Computed values

## Sn3SSe5 [P31m, #157]
r2SCAN+D3(BJ) results
cell parameter a: 6.577 Å
unit-cell parameter c: 6.189 Å
mass density: 5.608 g/cm³
⟨dNN⟩: 2.655 Å
mean interlayer distance: 6.189 Å

## Li2ZnSnO4 [C2/m, #12]
DFT (PBE) results
cell parameter a: 10.11 Å
b: 3.122 Å
unit-cell parameter c: 5.342 Å
lattice angle β of the conventional cell: 101.5 deg

## GeSb2Se4 [R3m, #160], Ga_Ge, site fraction 1/4
rVV10 results
cell parameter a: 4.098 Å
unit-cell parameter c: 39.68 Å
mean distance between the dopant and its 3 nearest neighbours: 2.465 Å
change in average atomic volume: 0.970 %

## Sn2HfGeN4 [Cm, #8], Sb_Sn (site 1 of 2), dopant: Sb, 25%
DFT (PBEsol) results
cell parameter a: 9.368 Å
b: 5.792 Å
unit-cell parameter c: 5.252 Å
mean distance between the dopant and its 3 nearest neighbours: 2.178 Å
change in average atomic volume: -1.147 %

## Co4NiSi10 [C2/m, #12]
DFT (PBE) results
cell parameter a: 12.58 Å
b: 3.797 Å
unit-cell parameter c: 9.307 Å
lattice angle β of the conventional cell: 119.6 deg

## HZO [P2_1/m, #11]
DFT (PBEsol) results
cell parameter a: 6.277 Å
b: 3.576 Å
unit-cell parameter c: 6.278 Å

## germanium monosulfide, Cl_S in a sheet, site fraction 1/16
DFT (PBE) results
cell parameter a: 3.653 Å
b: 4.443 Å
thickness between the outermost atoms: 3.645 Å
mean distance between the dopant and its 3 nearest neighbours: 2.747 Å
ΔA_atom/A_atom: 0.158 %

## NiN2O6 [Pa-3, #205], Si_N, site fraction 1/8
DFT (PBE) results
cell parameter a: 7.573 Å
mean distance between the dopant and its 3 nearest neighbours: 1.573 Å
change in average atomic volume: 2.958 %

## SnSSe [Cm, #8]
PBE+D3(BJ) results
cell parameter a: 13.57 Å
b: 3.751 Å
unit-cell parameter c: 8.740 Å
mass density: 5.293 g/cm³
⟨dNN⟩: 2.622 Å
lattice angle β of the conventional cell: 103.6 deg

## CdZnO2, slab model of the (11-20) surface, thickness ≈ 8 Å, indices referred to the ordered cell
DFT (PBEsol) results
cell parameter a: 5.637 Å
b: 5.853 Å
⟨dNN⟩: 1.983 Å
thickness between the outermost atoms: 7.171 Å

## 6H-silicon carbide [P6_3mc, #186], Ga_Si (site 1 of 3), site fraction 1/24
DFT (PBEsol) results
cell parameter a: 3.084 Å
unit-cell parameter c: 15.19 Å
change in average atomic volume: 0.757 %

## HfZrS2Se2 [P-3m1, #164]
r2SCAN+D3(BJ) results
cell parameter a: 3.705 Å
unit-cell parameter c: 12.04 Å

## MgCd5S3Te3 [Pm, #6], Al_Cd (site 4 of 5), dopant: Al, 20%
DFT (PBE) results
cell parameter a: 7.549 Å
b: 4.517 Å
unit-cell parameter c: 10.67 Å
mean distance between the dopant and its 4 nearest neighbours: 2.608 Å
change in average atomic volume: 0.079 %

## kesterite-type CZTSe, Hg_Cu (site 1 of 2), site fraction 1/8
DFT (PBE) results
cell parameter a: 5.836 Å
unit-cell parameter c: 11.61 Å
mean distance between the dopant and its 4 nearest neighbours: 2.691 Å
change in average atomic volume: 3.003 %

## GeSSe, I_S in a sheet, site fraction 1/12
DFT (PBEsol) results
cell parameter a: 3.507 Å
thickness between the outermost atoms: 3.579 Å
mean distance between the dopant and its 3 nearest neighbours: 2.978 Å
ΔA_atom/A_atom: 1.402 %

## Cd4SSe2Te [Pm, #6], As_Te, site fraction 1/4
DFT (PBEsol) results
cell parameter a: 7.078 Å
b: 4.214 Å
unit-cell parameter c: 7.554 Å
mean distance between the dopant and its 4 nearest neighbours: 2.584 Å
change in average atomic volume: -1.533 %

## HgTe [F-43m], Au substituting for Hg, 1 in 16
DFT (PBEsol) results
cell parameter a: 6.500 Å
mean distance between the dopant and its 4 nearest neighbours: 2.701 Å
change in average atomic volume: -1.165 %

## WSTe [P-6m2]
rev-vdW-DF2 results
cell parameter a: 3.339 Å
unit-cell parameter c: 13.29 Å

## Mn2PtNi9 [Cmmm, #65]
DFT (PBEsol) results
cell parameter a: 5.012 Å
b: 15.04 Å
unit-cell parameter c: 3.536 Å
mass density: 10.38 g/cm³
⟨dNN⟩: 2.471 Å
average bond length from Mn to its 12 closest atoms: 2.492 Å

## Si4C3Ge [I-42m, #121], N_C (site 1 of 2), site fraction 1/12
DFT (PBE) results
cell parameter a: 4.720 Å
unit-cell parameter c: 9.175 Å
mean distance between the dopant and its 4 nearest neighbours: 1.994 Å
change in average atomic volume: -0.568 %

## Sn2GeSi3N8 [Pm, #6], Bi_Si (site 3 of 3), site fraction 1/6
DFT (PBE) results
cell parameter a: 8.323 Å
b: 3.203 Å
unit-cell parameter c: 8.268 Å
mean distance between the dopant and its 4 nearest neighbours: 2.162 Å
change in average atomic volume: 7.382 %

## Ti4C3 [R-3m, #166], Si_C (6-fold site), site fraction 1/12
DFT (PBE) results
cell parameter a: 3.585 Å
unit-cell parameter c: 24.94 Å
mean distance between the dopant and its 6 nearest neighbours: 2.494 Å
change in average atomic volume: 4.056 %

## Li2NbBiO6 [R-3, #148], W_Nb, site fraction 1/4
DFT (PBEsol) results
cell parameter a: 5.211 Å
unit-cell parameter c: 14.42 Å
mean distance between the dopant and its 6 nearest neighbours: 1.926 Å
change in average atomic volume: 0.759 %

## KInTe2 [I4/mcm, #140]
r2SCAN meta-GGA results
cell parameter a: 8.733 Å
unit-cell parameter c: 7.391 Å
expt.: a = 8.52, c = 7.39 Å (diffraction)